{"formula": "Zn3As2", "sg": "Pn-3m, no. 224", "case": "at 1.5 GPa", "experimental value": "Zn3As2 (Pn-3m) at ambient pressure: a = 5.81 Å (diffraction); Zn3As2 (phase not stated) at ambient pressure: density 5.53 g/cm³ (300 K)", "xc": "PBEsol", "lattice parameter a [Å]": 5.795, "density [g/cm3]": 5.904, "average nearest-neighbor distance [Å]": 2.509, "smallest first-neighbour distance of arsenic [Å]": 2.509, "longest As–X distance (X = first-shell neighbor) [Å]": 2.509, "(V − V0)/V0 [%]": -2.087}
{"formula": "RuCoInAl", "sg": "P4mm, no. 99", "xc": "PBE", "density [g/cm3]": 8.699, "average nearest-neighbor distance [Å]": 2.602, "lattice parameter a [Å]": 3.051, "lattice parameter c [Å]": 6.187, "⟨d⟩ from the In site to its 14 NNs [Å]": 2.882}
{"formula": "CdCl2", "sg": "R-3m", "experimental value": "a = 3.86, c = 17.5 Å (C19), density 4.047 g/cm³ (C19)", "xc": "r2SCAN+D3(BJ)", "lattice parameter a [Å]": 3.842, "lattice parameter c [Å]": 17.38, "density [g/cm3]": 4.112, "average nearest-neighbor distance [Å]": 2.642, "smallest first-neighbour distance of chlorine [Å]": 2.642, "longest Cl–X distance (X = first-shell neighbor) [Å]": 2.642}
{"formula": "BaSc2SnO6", "sg": "R32, no. 155", "xc": "rigid-ion Morse (force field)", "remark": "without LO-TO splitting", "highest phonon wavenumber at q = 0 (without LO–TO splitting) [cm^-1]": 847}
{"formula": "WTiSi4", "sg": "Cmme, no. 67", "xc": "PET-OMAD-S (machine-learned potential)", "compression modulus [GPa]": 170}
{"formula": "Cu2ZnZrS4", "sg": "I-4", "xc": "PBE", "E_form [eV per atom]": -0.80}
{"formula": "CdSn5O6", "sg": "Cm, no. 8", "case": "+0.75% uniaxial strain along [100]", "xc": "LDA", "E_strained − E_unstrained [meV atom⁻¹]": 0.267, "applied uniaxial stress (σ > 0 for tension) [GPa]": 0.654}
{"formula": "CuNi", "sg": "P-6m2", "case": "at 5 GPa", "xc": "PBE", "lattice parameter a [Å]": 2.488, "lattice parameter c [Å]": 4.133, "density [g/cm3]": 9.158, "average nearest-neighbor distance [Å]": 2.488, "smallest first-neighbour distance of nickel [Å]": 2.488, "longest Ni–X distance (X = first-shell neighbor) [Å]": 2.517}
{"formula": "rhombohedral WS2", "experimental value": "volume 17.74 Å³/atom (diffraction)", "xc": "GFN1-xTB (tight binding)", "mean atomic volume [Å3/atom]": 16.9}
{"formula": "In6WO12", "sg": "R-3, no. 148", "xc": "HSE06", "calculated band gap Eg [eV]": 3.75}
{"formula": "TiSiO4", "sg": "P2, no. 3", "xc": "PBEsol", "E_form [eV per atom]": -2.87}
{"formula": "ZrWMo", "sg": "Imma, no. 74", "case": "-0.5% biaxial strain in the (001) plane", "xc": "MACE-MPA-0 (machine-learned potential)", "mean atomic volume [Å3/atom]": 18.5}
{"formula": "PtCo3Ge2Si2", "sg": "Pm, no. 6", "case": "at 6 GPa", "xc": "r²SCAN", "lattice parameter a [Å]": 5.256, "length of lattice vector b [Å]": 3.226, "lattice parameter c [Å]": 5.969, "density [g/cm3]": 9.407, "average nearest-neighbor distance [Å]": 2.300, "smallest first-neighbour distance of platinum [Å]": 2.411}
{"formula": "In3PAs2", "sg": "I-4m2, no. 119", "xc": "MACE-MPA-0 (machine-learned potential)", "mean atomic volume [Å3/atom]": 28.6}
{"formula": "C5Si", "sg": "P3m1", "case": "+0.75% biaxial strain in the (0001) plane", "xc": "PBEsol", "calculated min. direct gap [eV]": 3.121}
{"formula": "ordered CoP0.5As0.5", "sg": "Pmc21, no. 26", "case": "-3.6% biaxial strain in the (001) plane", "xc": "PBEsol", "D(E) averaged from about 0.2 eV below to about 0.2 eV above EF [states/eV per atom]": 0.452, "mean in-plane stress (negative in compression) [GPa]": -11.91}
{"formula": "La2Fe2Cd", "sg": "Pbam, no. 55", "xc": "PBE", "lattice parameter a [Å]": 7.455, "length of lattice vector b [Å]": 15.31, "lattice parameter c [Å]": 4.148}
{"formula": "ordered Cs0.5Rb0.5H", "sg": "P4/mmm, no. 123", "xc": "WC", "remark": "doubtful: it includes the strain energy of another functional's geometry", "E_form [eV per atom]": -0.18}
{"formula": "Li2BiNbO6", "sg": "R-3", "xc": "HSE06", "calculated min. direct gap [eV]": 3.112}
{"formula": "ordered GeS1.5Se0.5", "case": "free-standing 2D crystal", "xc": "LDA", "remark": "doubtful: it includes the strain energy of another functional's geometry", "E_form [eV per atom]": -0.26}
{"formula": "MgCd2O3", "sg": "P-3m1, no. 164", "xc": "MACE-MPA-0 (machine-learned potential)", "remark": "without LO-TO splitting", "highest phonon wavenumber at q = 0 (without LO–TO splitting) [cm^-1]": 491}
{"formula": "Ca2Ni3Ge2", "sg": "Pmma, no. 51", "xc": "PBE", "E_form [eV per atom]": -0.51}
{"formula": "3R-MoS2", "sg": "R3m, no. 160", "xc": "SevenNet-l3i5+D3(BJ) (machine-learned potential)", "lowest zone-center optical phonon frequency (negative if imaginary) [cm^-1]": 249.0}
{"formula": "L10 FePd", "sg": "P4/mmm, no. 123", "case": "at 7.5 GPa", "xc": "PBE", "calculated band gap Eg [eV]": 0.00}
{"formula": "InGaO3", "sg": "R32, no. 155", "xc": "PBEsol", "average electron effective mass [m_0]": 0.16}
{"formula": "MoFeB8", "sg": "C2/m, no. 12", "case": "-1.5% uniaxial strain along [010]", "xc": "PBE", "lattice parameter a [Å]": 7.380, "length of lattice vector b [Å]": 2.961, "lattice parameter c [Å]": 7.292, "density [g/cm3]": 5.018, "average nearest-neighbor distance [Å]": 1.809, "smallest first-neighbour distance of boron [Å]": 1.719}
{"formula": "Gd4Rh7Sb6", "sg": "Im-3m", "xc": "PBE+U", "lattice parameter a [Å]": 8.836}
{"formula": "Mg2TiGeO6", "sg": "R3", "xc": "PBE", "directionally averaged hole effective mass (harmonic mean) [m_0]": 1.634}
{"formula": "Ti2IrNiSi2", "sg": "Pmn21, no. 31", "case": "+3% biaxial strain in the (100) plane", "xc": "PBEsol", "D(E) averaged from about 0.4 eV below to about 0.4 eV above EF [states/eV per atom]": 0.665, "E_strained − E_unstrained [meV atom⁻¹]": 20.63, "mean in-plane stress (negative in compression) [GPa]": 7.627}
{"formula": "FePdNi", "sg": "Imm2, no. 44", "xc": "MACE-MPA-0 (machine-learned potential)", "compression modulus [GPa]": 172}
{"formula": "GaBPSb", "sg": "R3m, no. 160", "xc": "PBE", "remark": "without LO-TO splitting", "highest phonon wavenumber at q = 0 (without LO–TO splitting) [cm^-1]": 821}
{"formula": "Th2Tl", "sg": "I4/mcm, no. 140", "xc": "PBEsol", "lowest zone-center optical phonon frequency (negative if imaginary) [cm^-1]": 49.53}